Calculated properties

Sr₂TeS in R3̄m by HISS => calculated E_g (HISS) 2.70 eV, calculated excess of the smallest direct bandgap over the fundamental bandgap at the HISS level 0.71 eV
MgPtO3 in R-3 by DFT (r2SCAN) => theoretical density 8.25 g/cm³, formation energy with respect to competing phases 18 meV atom⁻¹, cohesive energy E_c 4.76 eV per atom
GaNbCo₂ in P4/mmm by r²SCAN+rVV10 => formation energy per atom -0.18 eV per atom
magnesium zirconium trioxide (MgZrO₃) in R3c, argon at an interstitial site by r²SCAN, against HSE06's band edges => E_C − E_D 4.32 eV, acceptor level above the VBM 6.09 eV, trap depth of the deepest defect level, relative to the nearest band edge 2.14 eV
Ba8Bi15PO48 in P312 by HSEsol => V/N 16.5 A^3/atom
Ga₂Mg₂SrN₄ in P4/m by a search for surface states (r²SCAN) (remark: may differ on a face or cut of like energy) => calculated energy range of the band gap covered by surface states 0.87 eV, calculated band gap narrowing due to occupied surface states 0.46 eV, calculated extension of empty surface states into the gap from the conduction band edge 0.41 eV
Cu3PSe2S2 in Pmn21, neutral Cu vacancy, Cu-rich by DFT (r2SCAN) => formation energy 0.06 eV
NbTi₅C₃ in C2/m by DFT (r2SCAN) => formation energy per atom -0.69 eV per atom
Ti3Bi in Cmcm by DFT (PBEsol) => formation energy per atom -0.17 eV per atom
Sn₃Au₃K in Pmmn by DFT (r2SCAN) => theoretical density 9.61 g/cm³, formation energy with respect to competing phases -9 meV atom⁻¹, cohesive energy E_c 3.26 eV per atom, density of states at the Fermi level 0.35 per eV per atom
Al₃ZnTi₂ in Cmmm, (131) surface plane by DFT (r2SCAN) => E_surf 1.71 J m-2
CaSr₄O₅ in R3̄m by G0W0 from r²SCAN (with r²SCAN's spin-orbit coupling added) => calculated direct QP gap (G₀W₀+SOC) 5.84 eV, calculated G₀W₀+SOC gap difference E_g(direct) − E_g(fundamental) 0.17 eV
Mo₃Nb in Fm3̄m by DFT (r2SCAN) => V/N 16.1 A^3/atom
Sr3Ni3Si7 in Amm2 by DFT (r2SCAN) => V/N 17.8 A^3/atom
Ca2Bi2O5 in P-1 by hybrid DFT (HSE06) => formation energy per atom -1.98 eV per atom
InSr₂LiGe₂ in Pnma by r²SCAN+rVV10 => V/N 24.9 A^3/atom [measured: volume 25.23 Å³/atom (293 K, diffraction)]